Simulation summary

Task: estimate the rVV10 result for 3R-tungsten diselenide [R3m, No. 160] (remark: without LO-TO splitting).
Answer: maximum zone-center phonon frequency (no LO-TO splitting) 287 1/cm
In the lab, WSe2 (P63/mmc) shows a highest zone-centre phonon of 310 cm⁻¹ (resonant Raman scattering).

Task: estimate the DFT-HSE06 result for orthorhombic gadolinium scandate (+1% uniaxial strain along [100]).
Answer: total magnetic moment per atom 1.40 μB/atom

Q: What does rVV10 give for C2F6O3 [P-1, No. 2] (at 3 GPa)?
A: The calculated smallest direct gap is 4.367 eV.

Task: estimate the DFT-r2SCAN result for PdPt3Te4 [C2/m].
Answer: density of electronic states g(E) within roughly 0.2 eV on either side of the Fermi level 0.518 states/eV per atom

Q: What does DFT-HSE06 give for Al6WTaTi4 [C2/m, No. 12]?
A: The calculated band gap Eg is 0.00 eV.

Q: What does HISS give for Ni2RuW [P4/mmm, No. 123]?
A: The density of electronic states g(E) within roughly 0.2 eV on either side of the Fermi level is 0.548 states/eV per atom and the Fermi velocity averaged over the Fermi surface is 3.659 10⁵ m/s.

Q: What does DFT-r2SCAN give for In2Te [R-3m, No. 166]?
A: The cell volume per atom is 31.2 Å³ per atom.

Task: estimate the PET-OMat-S (machine-learned potential) result for TaRh2Ru [P4/mmm].
Answer: cell volume per atom 14.7 Å³ per atom